Computed values

compound; space group; case; expt.; method; remark; result
CoNiO2; P2/m; +2.4% biaxial strain parallel to (001), zero out-of-plane strain; -; SevenNet-l3i5 (machine-learned potential); doubtful: it relaxed to a cell whose proportions differ from the given one's by over 8%; "energy relative to the unstrained cell 10.95 meV/atom; mean in-plane stress, positive in tension 7.032 GPa"
Ba2ZrSnO6; P4/mmm; -; -; rigid-ion Morse (force field); -; elastic constant C44 89.41 GPa
YPaO4; I41/amd; (001) biaxial strain, ε = +3%; -; MACE-MPA-0+D3(BJ) (machine-learned potential); -; "energy relative to the unstrained cell 29.91 meV/atom; mean in-plane stress, positive in tension 11.90 GPa"
ordered Si0.5Ge0.5O2; P21/c; (001) biaxial strain, ε = +1.5%; -; PBE; -; "hole mass (harmonic mean over directions) 1.382 m_e; energy relative to the unstrained cell 4.715 meV/atom; mean in-plane stress, positive in tension 5.864 GPa"
MoPtSe4; P-6m2; -; -; LDA; -; density of states within about 0.2 eV of the Fermi level 0.511 states/eV per atom
Sc2YN3; C2/m; -; -; PBE; -; volume 13 Å³/atom
Sc3B5As8; Pm; -; -; r2SCAN; -; mean distance from the Sc site to its first shell of neighbours 2.666 Å
ordered Mg0.5Zn0.5O; R-3m; [1-100] axis strained uniaxially by +1%; -; PBEsol; -; volume 10 Å³/atom
Er; Fm-3m; -; Er (P63/mmc): volume 30.64 Å³/atom (diffraction); LAK; doubtful; volume 34 Å³/atom
zinc-blende MgTe; -; -; band gap 3.6 eV; HSE06; -; calculated smallest direct gap 3.191 eV
Bi2Te2Se; -; two-dimensional crystal, under an in-plane biaxial strain of +1%; -; HSE06@PBE; -; calculated smallest direct gap 1.746 eV
FeTi2S2Se2; C2/m; -; -; PBEsol; -; "lattice constant a 12.40 Å; lattice constant b 3.363 Å; lattice constant c 5.813 Å; density 5.687 g/cm³; mean distance to the nearest neighbour 2.346 Å; β of the conventional cell 115.9 °"
tetragonal PbTiO3; -; -; highest zone-centre phonon 794 cm⁻¹ (tetragonal, single crystal, A1(LO3) mode, Raman); PBEsol; without LO-TO splitting; highest zone-center phonon frequency 653 cm-1
CdSe; -; sheet; -; PBEsol; -; electron affinity 4.7 eV
ordered ZnSe0.875Te0.125; R3m; [0001] axis strained uniaxially by +1.5%; -; PBEsol; -; volume 23 Å³/atom
Al4Se3S; P3m1; -; -; PBE+D3(BJ); -; lowest optical phonon at the zone centre (negative if imaginary) 22.29 cm⁻¹
CuO; P42/mmc; -0.8% biaxial strain in the (001) plane; unstrained CuO (tenorite, C2/c): density 6.5 g/cm³; r2SCAN; -; "lattice constant a 2.875 Å; lattice constant c 5.166 Å; density 6.185 g/cm³; mean distance to the nearest neighbour 1.933 Å; shortest distance from O to its first shell of neighbours 1.933 Å; longest distance from O to its first shell of neighbours 1.933 Å"
Sr3V4O9; C2; -; -; r2SCAN; -; largest spin moment on one atom 1.840 μB
layered perovskite Li2SrTa2O7; I4/mmm; (001) biaxial strain, ε = +1.2%; unstrained Li2SrTa2O7 (I4/mmm): volume 11.83 Å³/atom (diffraction); SevenNet-l3i5 (machine-learned potential); -; volume 12 Å³/atom
GaAs; -; -; volume 22.59 Å³/atom (diffraction); PBE+D3(BJ); -; volume 23 Å³/atom
KTiPCl; R3m; [0001] axis strained uniaxially by -4.5%; -; PBEsol; -; calculated band gap 0.0 eV
ordered MgSe0.4Te0.6; C2/m; -; -; r2SCAN; doubtful; mean electron effective mass 0.26 m_e
W3TiSe4Te4; Pmm2; -; -; PBE+D3(BJ); -; volume 22 Å³/atom
Ag; Fm-3m; -; -; PBE; -; density of states within about 0.4 eV of the Fermi level 0.270 states/eV per atom
Ge6Si5C; P3m1; at p = 20 GPa; -; PBEsol; -; density of states within about 0.4 eV of the Fermi level 0.120 states/eV per atom
LaYNb2O8; C2; (010) biaxial strain, ε = +4.5%; -; LDA; -; calculated smallest direct gap 3.455 eV
Cu3Ga; Pm-3m; at the lattice parameters of Ni3Ga; -; PBEsol; -; lowest optical phonon at the zone centre (negative if imaginary) 191.2 cm⁻¹
3R-MoS2; -; (0001) biaxial strain, ε = +1.5%; unstrained MoS2 (P63/mmc): highest zone-centre phonon 470 cm⁻¹ (300 K, infrared reflectivity); GFN1-xTB (tight binding); "doubtful: it relaxed to a cell whose proportions differ from the given one's by over 8%; without LO-TO splitting"; highest zone-center phonon frequency 394 cm-1
Hf4TiCN4; R3m; (0001) biaxial strain, ε = -1.5%; -; PBEsol; -; volume 11 Å³/atom
TiSn2S5Se; P3m1; [0001] axis strained uniaxially by +1.5%; -; LDA; -; calculated band gap 0.0 eV
CrPSe4; -; two-dimensional crystal, under an in-plane biaxial strain of -2.4%; -; PET-OMat-S (machine-learned potential); -; "energy relative to the unstrained cell 8.022 meV/atom; mean in-plane stress, positive in tension -1.521 N/m"
ordered Hf0.5Zr0.5N; P4/nmm; +1.2% [100]/[001] shear strain; -; vdW-DF-C09; -; density of states within about 0.2 eV of the Fermi level 0.296 states/eV per atom